First-principles data

## IrPSe [Pca21, no. 29], at 300 kelvin
r²SCAN results
lattice contribution to the thermal conductivity parallel to a: 34 W/(m·K)
lattice thermal conductivity κl in the b direction: 27 W/(m·K)
phonon thermal conductivity parallel to c: 35 W/(m·K)

## CuSO4 [C2/c], at 600 K
r²SCAN results
lattice thermal conductivity: 2.4 W/(m·K)
lattice thermal conductivity κl in the absence of isotopic disorder: 2.4 W/(m·K)
lattice thermal conductivity of a polycrystal with 100 nm grains: 2.1 W/(m·K)
thermal diffusivity α (lattice only): 0.87 mm²/s
isochoric heat capacity Cv: 2.78 MJ/(m³ K)
heat-capacity-weighted relative anharmonic linewidth (% of phonon frequency): 6.3

## InTeI [P21/c, no. 14], at 300 kelvin
r²SCAN+rVV10 results
lattice contribution to the thermal conductivity parallel to a: 0.40 W/(m·K)
lattice thermal conductivity κl in the b direction: 0.80 W/(m·K)
phonon thermal conductivity parallel to c: 0.84 W/(m·K)

## Sr2Bi2O2Se3 [C2/m, no. 12], at 600 kelvin
r²SCAN results
lattice thermal conductivity: 0.79 W/(m·K)
lattice thermal conductivity κl in the absence of isotopic disorder: 0.79 W/(m·K)
lattice thermal conductivity of a polycrystal with 100 nm grains: 0.74 W/(m·K)
thermal diffusivity α (lattice only): 0.48 mm²/s
isochoric heat capacity Cv: 1.64 MJ/(m³ K)
heat-capacity-weighted relative anharmonic linewidth (% of phonon frequency): 7.6

## Na5Al(PO4)2F2 [P-3], at 300 K
r²SCAN results
lattice thermal conductivity: 1.3 W/(m·K)
lattice thermal conductivity κl in the absence of isotopic disorder: 1.3 W/(m·K)
lattice thermal conductivity of a polycrystal with 100 nm grains: 1.3 W/(m·K)
thermal diffusivity α (lattice only): 0.50 mm²/s
isochoric heat capacity Cv: 2.63 MJ/(m³ K)
heat-capacity-weighted relative anharmonic linewidth (% of phonon frequency): 4.8

## Ca2Sb2O7 [Fd-3m], at 600 K
r²SCAN results
lattice thermal conductivity: 5.4 W/(m·K)
lattice thermal conductivity κl in the absence of isotopic disorder: 5.5 W/(m·K)
lattice thermal conductivity of a polycrystal with 100 nm grains: 4.0 W/(m·K)
thermal diffusivity α (lattice only): 1.8 mm²/s
isochoric heat capacity Cv: 3.04 MJ/(m³ K)
heat-capacity-weighted relative anharmonic linewidth (% of phonon frequency): 2.7

## LiSrGaN2 [C2/m, no. 12], at 300 kelvin
r²SCAN results
lattice thermal conductivity: 2.8 W/(m·K)
lattice thermal conductivity κl in the absence of isotopic disorder: 2.8 W/(m·K)
lattice thermal conductivity of a polycrystal with 100 nm grains: 2.0 W/(m·K)
thermal diffusivity α (lattice only): 1.1 mm²/s
isochoric heat capacity Cv: 2.51 MJ/(m³ K)
heat-capacity-weighted relative anharmonic linewidth (% of phonon frequency): 2.4

## FeAl2Se3S [P1, no. 1], at 300 kelvin
r²SCAN results
lattice thermal conductivity: 7.2 W/(m·K)
lattice thermal conductivity κl in the absence of isotopic disorder: 7.4 W/(m·K)
lattice thermal conductivity of a polycrystal with 100 nm grains: 3.6 W/(m·K)
thermal diffusivity α (lattice only): 4.6 mm²/s
isochoric heat capacity Cv: 1.58 MJ/(m³ K)
heat-capacity-weighted relative anharmonic linewidth (% of phonon frequency): 0.98

## CuIn2PS2 [I-4m2, no. 119], at 600 kelvin
r²SCAN results
lattice contribution to the thermal conductivity parallel to a: 3.6 W/(m·K)
lattice thermal conductivity κl in the b direction: 3.6 W/(m·K)
phonon thermal conductivity parallel to c: 2.8 W/(m·K)

## SrTaF7 [P21/m, no. 11], at 300 kelvin
r²SCAN results
lattice contribution to the thermal conductivity parallel to a: 1.1 W/(m·K)
lattice thermal conductivity κl in the b direction: 1.1 W/(m·K)
phonon thermal conductivity parallel to c: 1.2 W/(m·K)

## Ba2SrO3 [Fddd, no. 70], at 300 kelvin
r²SCAN results
lattice thermal conductivity: 2.3 W/(m·K)
lattice thermal conductivity κl in the absence of isotopic disorder: 2.3 W/(m·K)
lattice thermal conductivity of a polycrystal with 100 nm grains: 1.7 W/(m·K)
thermal diffusivity α (lattice only): 1.2 mm²/s
isochoric heat capacity Cv: 1.93 MJ/(m³ K)
heat-capacity-weighted relative anharmonic linewidth (% of phonon frequency): 6.5

## Mg3Al2Se6 [R3, no. 146], at 300 kelvin
r²SCAN+rVV10 results
lattice contribution to the thermal conductivity parallel to a: 4.3 W/(m·K)
lattice thermal conductivity κl in the b direction: 4.3 W/(m·K)
phonon thermal conductivity parallel to c: 4.7 W/(m·K)

## ScCrS3 [R-3, no. 148], at 300 kelvin
r²SCAN results
lattice thermal conductivity: 9.4 W/(m·K)
lattice thermal conductivity κl in the absence of isotopic disorder: 9.5 W/(m·K)
lattice thermal conductivity of a polycrystal with 100 nm grains: 5.7 W/(m·K)
thermal diffusivity α (lattice only): 4.9 mm²/s
isochoric heat capacity Cv: 1.93 MJ/(m³ K)
heat-capacity-weighted relative anharmonic linewidth (% of phonon frequency): 0.87

## La2MnTiS6 [P21/c], at 300 K
r²SCAN results
lattice contribution to the thermal conductivity parallel to a: 1.2 W/(m·K)
lattice thermal conductivity κl in the b direction: 1.3 W/(m·K)
phonon thermal conductivity parallel to c: 1.4 W/(m·K)

## orthorhombic GeS2, at 600 kelvin
r²SCAN+rVV10 results
lattice contribution to the thermal conductivity parallel to a: 0.77 W/(m·K)
lattice thermal conductivity κl in the b direction: 0.66 W/(m·K)
phonon thermal conductivity parallel to c: 0.36 W/(m·K)

## NbO2 [C2, no. 5], at 600 kelvin
r²SCAN results
remark: metallic, and in good metals electrons carry most of the heat; the lattice part leaves out scattering by electrons, so may be too high
lattice thermal conductivity: 3.1 W/(m·K)
lattice thermal conductivity κl in the absence of isotopic disorder: 3.1 W/(m·K)
lattice thermal conductivity of a polycrystal with 100 nm grains: 2.4 W/(m·K)
thermal diffusivity α (lattice only): 1.0 mm²/s
isochoric heat capacity Cv: 2.98 MJ/(m³ K)
heat-capacity-weighted relative anharmonic linewidth (% of phonon frequency): 4.2

## SrSb2O6 [P63/mcm], at 300 K
r²SCAN results
lattice thermal conductivity: 11 W/(m·K)
lattice thermal conductivity κl in the absence of isotopic disorder: 11 W/(m·K)
lattice thermal conductivity of a polycrystal with 100 nm grains: 6.8 W/(m·K)
thermal diffusivity α (lattice only): 5.4 mm²/s
isochoric heat capacity Cv: 2.10 MJ/(m³ K)
heat-capacity-weighted relative anharmonic linewidth (% of phonon frequency): 0.94

## AlSiAsS [P3m1, no. 156], at 600 kelvin
r²SCAN+rVV10 results
lattice thermal conductivity: 14 W/(m·K)
lattice thermal conductivity κl in the absence of isotopic disorder: 14 W/(m·K)
lattice thermal conductivity of a polycrystal with 100 nm grains: 7.8 W/(m·K)
thermal diffusivity α (lattice only): 8.1 mm²/s
isochoric heat capacity Cv: 1.76 MJ/(m³ K)
heat-capacity-weighted relative anharmonic linewidth (% of phonon frequency): 1.3

## BiTeI [P3m1, no. 156], at 300 kelvin
r²SCAN+rVV10 results
lattice contribution to the thermal conductivity parallel to a: 3.1 W/(m·K)
lattice thermal conductivity κl in the b direction: 3.1 W/(m·K)
phonon thermal conductivity parallel to c: 0.76 W/(m·K)
measured: thermal conductivity 0.86 W/(m K) (in the basal plane, 295 K, less the electrons' part), thermal conductivity 1 W/(m K) (polycrystal, 300 K, less the electrons' part, laser flash with Dulong-Petit heat capacity)

## Li4TiO4 [Cmcm, no. 63], at 300 kelvin
r²SCAN results
lattice thermal conductivity: 10 W/(m·K)
lattice thermal conductivity κl in the absence of isotopic disorder: 10 W/(m·K)
lattice thermal conductivity of a polycrystal with 100 nm grains: 7.0 W/(m·K)
thermal diffusivity α (lattice only): 3.4 mm²/s
isochoric heat capacity Cv: 2.98 MJ/(m³ K)
heat-capacity-weighted relative anharmonic linewidth (% of phonon frequency): 2.1

## FeSnSbO6 [P42nm, no. 102], at 300 kelvin
r²SCAN+U results
lattice contribution to the thermal conductivity parallel to a: 23 W/(m·K)
lattice thermal conductivity κl in the b direction: 23 W/(m·K)
phonon thermal conductivity parallel to c: 26 W/(m·K)

## MnSe [P63mc], at 300 K
r²SCAN results
lattice thermal conductivity: 9.3 W/(m·K)
lattice thermal conductivity κl in the absence of isotopic disorder: 9.5 W/(m·K)
lattice thermal conductivity of a polycrystal with 100 nm grains: 4.7 W/(m·K)
thermal diffusivity α (lattice only): 5.9 mm²/s
isochoric heat capacity Cv: 1.57 MJ/(m³ K)
heat-capacity-weighted relative anharmonic linewidth (% of phonon frequency): 1.6

## MgNi2F6 [P-31m, no. 162], at 600 kelvin
r²SCAN+U results
lattice contribution to the thermal conductivity parallel to a: 5.5 W/(m·K)
lattice thermal conductivity κl in the b direction: 5.5 W/(m·K)
phonon thermal conductivity parallel to c: 4.5 W/(m·K)

## ramsdellite MnO2 [Pnma, no. 62], at 600 kelvin
r²SCAN+U results
lattice contribution to the thermal conductivity parallel to a: 18 W/(m·K)
lattice thermal conductivity κl in the b direction: 46 W/(m·K)
phonon thermal conductivity parallel to c: 16 W/(m·K)